Simulation summary

crystal & symmetry & system & measured & theory & volume [Å³ per atom] \\
\hline
Nb3Ge & Pm-3m & - & Nb3Ge (Pm-3n): volume = 17.25 Å³/atom (diffraction) & r2SCAN & 17 \\
intermetallic La$_{3}$Tl & Pm$\bar{3}$m, No. 221 & under biaxial strain of -2.4% in the (001) plane & unstrained La3Tl (Pm-3m): volume = 32.39 Å³/atom (diffraction) & r2SCAN & 32 \\
zinc indium aluminum oxide (Zn$_{2}$InAl$_{3}$O$_{8}$) & R$\bar{3}$m, No. 166 & - & - & SevenNet-0 (machine-learned potential) & 11 \\
cubic CaO$_{3}$Ti & - & - & CaO3Ti (Pnma): volume = 11.17 Å³/atom (diffraction) & LDA & 11 \\
rubidium zinc arsenide (RbZn$_{4}$As$_{3}$) & P4/mmm, No. 123 & under biaxial strain of +1.5% in the (001) plane & unstrained RbZn4As3 (P4/mmm): volume = 22.52 Å³/atom (200 K, diffraction) & PBE & 24 \\
layered LiCoO2 & R-3m & - & volume = 8.06 Å³/atom (diffraction) & MACE-MPA-0+D3(BJ) (machine-learned potential) & 8 \\
gallium aluminum arsenide (Ga$_{3}$AlAs$_{4}$) & I$\bar{4}$2m, No. 121 & under biaxial strain of +1.5% in the (100) plane & - & GFN1-xTB (tight binding) & 24 \\
zinc-blende InAs & F-43m & -3% biaxial strain in the (001) plane & unstrained InAs (F-43m): volume = 27.79 Å³/atom (diffraction) & revPBE+D3(BJ) & 28 \\